First-principles data

According to GGA-PBEsol, RbAlS2 [C2/c, monoclinic] has a calculated minimum direct band gap of 3.284 eV.

According to HSE12+SOC, C3H3IN2O3 [P21/m, monoclinic] has a calculated minimum direct band gap of 4.152 eV.

According to HSE, Ag2HgSiSe2Te2 [Pm, monoclinic] (uniaxial [001] strain of -2.4%) has a calculated minimum direct band gap of 0.583 eV.

According to HSE06@PBE, BaCdPF [P4/nmm, tetragonal] has a calculated minimum direct band gap of 1.863 eV.

At the HSE06+D3 level, TiZr3SSe7 [P3m1] (+1.2% biaxial strain in the (0001) plane) shows a calculated minimum direct band gap of 0.968 eV, a strain energy of 3.101 meV atom⁻¹ and a mean in-plane normal stress in the tension-positive convention of 1.637 GPa.

According to r2SCAN+D3(BJ), C2N2Se [Cmce] (at 8 GPa) has a calculated minimum direct band gap of 2.994 eV.

According to HSE06+D3(BJ), ScPS4 [P-1, triclinic] (-2.25% isotropic strain within the (001) plane) has a calculated minimum direct band gap of 2.881 eV.

According to BEEF-vdW, C4H4N8 [P21/c] has a calculated minimum direct band gap of 2.543 eV.

According to r2SCAN+D3(BJ), GeBi6Te10 [R-3m, rhombohedral] (-2.4% isotropic strain within the (0001) plane) has a calculated minimum direct band gap of 0.988 eV.

According to BLYP, MgCd4STe4 [I-4m2] has a calculated minimum direct band gap of 0.936 eV.

According to HSE, Hf4ZrSnN8 [Amm2] (+2.4% uniaxial strain along [010]) has a calculated minimum direct band gap of 1.459 eV.

According to r²SCAN, Mg7S5Se2 [R-3m, rhombohedral] (-2.4% (0001) biaxial strain, out-of-plane dimension fixed) has a calculated minimum direct band gap of 3.589 eV.

At the SCAN0 level, Rb2CuAgHfTe4 [C222] (at 4 GPa) shows a calculated minimum direct band gap of 3.022 eV.

At the GGA-PBEsol level, Cs2NaYbCl6 [Fm-3m] (remark: 4f levels left out) shows a calculated minimum direct band gap of 5.352 eV.

At the HSE level, AuNCO [Pm, monoclinic] (cell parameters taken from AgNCO) shows a calculated minimum direct band gap of 1.322 eV and a median photon energy of the optical transitions of 4.124 eV.

According to HSE06+D3, Xe [Fm-3m] has a calculated minimum direct band gap of 7.383 eV, a Voigt–Reuss–Hill shear modulus of 0.89 GPa, an E_VRH of 2.28 GPa, an elastic stiffness constant C11 of 2.35 GPa, an elastic stiffness constant C12 of 1.38 GPa and an elastic stiffness constant C44 of 1.34 GPa. When Xe (solid, Fm-3m) is measured, the band gap is 9.32 eV (4.2 K, exciton absorption series limit).

According to r2SCAN+D3(BJ), ramsdellite TiO2 [Pnma, orthorhombic] (uniaxial [001] strain of +2.4%) has a calculated minimum direct band gap of 3.115 eV. In experiments on unstrained TiO2 (anatase, I41/amd), the smallest direct gap is 3.5 eV.

According to HSE06+D3, CaSrP2Te3Se3 [P1, triclinic] has a calculated minimum direct band gap of 2.739 eV.

According to HSE, LaYScAlO6 [R3] (+0.8% biaxial strain in the (0001) plane) has a calculated minimum direct band gap of 6.084 eV.

At the GW (G₀W₀@r2SCAN) level, AgCuBi2O2S2 [P-4m2, tetragonal] shows a calculated minimum direct band gap of 1.290 eV and a median photon energy of the optical transitions of 4.924 eV.

According to r²SCAN, Pb3Si3N8 [P-6, hexagonal] (cell parameters taken from Ge3Si3N8) has a calculated minimum direct band gap of 0.524 eV.

According to HSE, Sr2In2Se5 [Ima2, orthorhombic] has a calculated minimum direct band gap of 0.829 eV.

According to HSE12, MgNb2O6 [P-31m, trigonal] (cell parameters taken from MgV2O6) has a calculated minimum direct band gap of 5.278 eV. Experimentally, unstrained MgNb2O6 (Pbcn) has an optical gap of 4.2 eV (single crystal, 15 K, optical absorption edge).

According to GGA-PBEsol, Pb2ZrSnO6 [P4mm, tetragonal] (cell parameters taken from Pb2ZrTiO6) has a calculated minimum direct band gap of 2.865 eV.

At the B1WC level, CFN [Imm2, orthorhombic] (at a pressure of 1 GPa) shows a calculated minimum direct band gap of 7.677 eV.

At the DFT-LDA level, willemite-II Si3N4 [I-43d] (+1.5% biaxial strain in the (001) plane) shows a calculated minimum direct band gap of 4.015 eV. When unstrained Si3N4 (c (cubic), Fd-3m) is measured, the band gap is 4.8 eV.

At the DFT-LDA level, RbO4Cl [P42/nmc, tetragonal] shows a calculated minimum direct band gap of 5.420 eV.

At the HISS+SOC level, GaAl3P3As [R3m, rhombohedral] shows a calculated minimum direct band gap of 2.224 eV and a directionally averaged hole effective mass (harmonic mean) of 0.308 m_0.

According to GGA-PBEsol, 4H-ZnS has a calculated minimum direct band gap of 2.122 eV. In the lab, ZnS (P63mc) shows a band gap of 3.85 eV (4H).

According to B3LYP, stannite Cu2ZnSiTe4 (+1.5% isotropic strain within the (110) plane) has a calculated minimum direct band gap of 1.309 eV. When unstrained Cu2ZnSiTe4 (stannite, I-42m) is measured, the band gap is 1.47 eV (300 K, direct).

According to HSE, Al4SiO8 [C2/m, monoclinic] has a calculated minimum direct band gap of 6.719 eV. Experiment gives Al4SiO8 (mullite, Pbam) a band gap of 7.7 eV (single crystal, electron energy loss).

At the DD-r2SCANH level, ZrGeO4 [Cm, monoclinic] shows a calculated minimum direct band gap of 6.020 eV.